First-principles data

PBE+D3(BJ) predicts that 3R-tungsten(IV) sulfide [R3m] ((0001) plane strained biaxially by -4.5%) (remark: without LO-TO splitting) has a highest optical phonon frequency at Γ of 450 cm^-1. In experiments on WS2 (P63/mmc), the highest zone-centre phonon is 438 cm⁻¹ (at 300 K, by infrared reflectance, on a pressed pellet).
PBEsol predicts that beta-tritin tetranitride (remark: without LO-TO splitting) has a highest optical phonon frequency at Γ of 761 cm^-1.
MS2 gives RuReTa2 [Fm-3m] (remark: without LO-TO splitting) a highest optical phonon frequency at Γ of 195 cm^-1.
PBEsol predicts that SnAlSr [P-6m2] (keeping the SrAlGe lattice) (remark: without LO-TO splitting) has a highest optical phonon frequency at Γ of 418 cm^-1.
PBEsol gives rutile germanium(IV) oxide (remark: without LO-TO splitting) a highest optical phonon frequency at Γ of 817 cm^-1. In the lab, GeO2 (P42/mnm) shows a highest zone-centre phonon of 873 cm⁻¹ (rutile-type, 300 K, micro-Raman spectroscopy).
PBEsol predicts that Cd4KP3 [R-3m] ((0001) plane strained biaxially by -3%) (remark: without LO-TO splitting) has a highest optical phonon frequency at Γ of 297 cm^-1.
LDA predicts that lanthanum orthoarsenate (LaAsO4) [I4_1/amd] (remark: without LO-TO splitting) has a highest optical phonon frequency at Γ of 848 cm^-1.
r²SCAN predicts that WTaN2 [Pmm2] (remark: without LO-TO splitting) has a highest optical phonon frequency at Γ of 603 cm^-1.
CHGNet 0.3.0 (machine-learned potential) predicts that a nanosheet of Ge2SSe (uniaxial strain of +0.5% in the sheet plane, transverse to the shortest primitive vector) (remark: doubtful: it relaxed to a cell whose proportions differ from the given one's by over 8%; without LO-TO splitting) has a highest optical phonon frequency at Γ of 231 cm^-1.
PBE predicts that WMoN2 [Pmm2] (remark: without LO-TO splitting) has a highest optical phonon frequency at Γ of 565 cm^-1.
LDA gives CdI2-type stannic selenide (remark: without LO-TO splitting) a highest optical phonon frequency at Γ of 242 cm^-1.
LDA gives rock-salt lead monoselenide [Fm-3m] (uniaxial strain ε = +2% along [110]) (remark: without LO-TO splitting) a highest optical phonon frequency at Γ of 43 cm^-1. Measurements on unstrained PbSe (Fm-3m) find a zone-centre TO phonon of 44 cm⁻¹ (300 K).
PBE+rVV10L predicts that B2 NiGa [Pm-3m] (remark: without LO-TO splitting) has a highest optical phonon frequency at Γ of 206 cm^-1.
GFN1-xTB (tight binding) gives SnSi5C6 [P3m1] (at 6 gigapascals) (remark: without LO-TO splitting) a highest optical phonon frequency at Γ of 916 cm^-1.
PBE predicts that SnSiC2 [P-4m2] (keeping the GeSiC2 lattice) (remark: without LO-TO splitting) has a highest optical phonon frequency at Γ of 838 cm^-1.
MACE-MPA-0 (machine-learned potential) predicts that InCuCs2Br6 [I4/mmm] (remark: without LO-TO splitting) has a highest optical phonon frequency at Γ of 255 cm^-1.